Calculated properties

evGW0 run on BaS3 (P-42_1m, no. 113) finished: calculated E_g = 3.24 eV [experimental value: BaS3 (P-421m): band gap = 2.51 eV (nanostructure, diffuse reflectance)]